Simulation summary

Q: What does r2SCAN give for BeAgVO4 in I-4 (remark: doubtful)?
A: The hole mass (harmonic mean over directions) is 2.578 m_e.

Q: What does r²SCAN+D3(BJ) give for Ca2V2O7 in P-1 (+3% uniaxial strain along [010])?
A: The mean electronic relative permittivity is 3.732 and the long-wavelength refractive index (mean over directions) is 1.932.

Task: estimate the HSE06 result for CaNi2As2 in P-3m1.
Answer: volume 18 Å³/atom

Task: estimate the PBEsol result for Ti3MnFe2 in P4/mmm (pressurized to 2 GPa).
Answer: magnetic moment 0.1 μB/atom

Task: estimate the r2SCAN result for AgCuGa2Te3S in Cm (remark: without LO-TO splitting).
Answer: highest zone-center phonon 301 cm-1

Q: What does SevenNet-0 (machine-learned potential) give for NaLiAu2F8 in C2/m?
A: The volume is 15 Å³/atom.

Q: What does LDA give for rhombohedral MoS2 (uniaxial [1-100] strain of +2%) (remark: without LO-TO splitting)?
A: The highest zone-center phonon is 467 cm-1.
When unstrained MoS2 (P63/mmc) is measured, the highest zone-centre phonon is 470 cm⁻¹ (300 K, infrared reflectivity).

Q: What does r2SCAN give for InBN2 in P-4m2 (pressurized to 4.5 GPa)?
A: The volume is 10 Å³/atom.

Q: What does MACE-MPA-0 (machine-learned potential) give for Cd3ZnSe3Te in Cm?
A: The formation energy is -0.6 eV/atom.

Task: estimate the PET-OMat-S (machine-learned potential) result for Pb2Se3S in R-3m.
Answer: shear modulus (Hill average) 12.58 GPa, Young's modulus (Hill average) 32.40 GPa, highest zone-centre vibration of the computed cell 229.2 cm⁻¹, energy of mixing from PbS2 and PbSe2 in the Fd-3m structure 0.981 meV/atom, Poisson's ratio (Hill average) 0.288 and longitudinal speed of sound in a polycrystal 2.554 km/s

Q: What does MACE-MPA-0 (machine-learned potential) give for CoTe in P63/mmc?
A: The lowest optical phonon at the zone centre (negative if imaginary) is 68.78 cm⁻¹.

Q: What does HSE06 give for TaVN in P-3m1 (keeping the TaNbN lattice)?
A: The density of states within about 0.2 eV of the Fermi level is 0.468 states/eV per atom.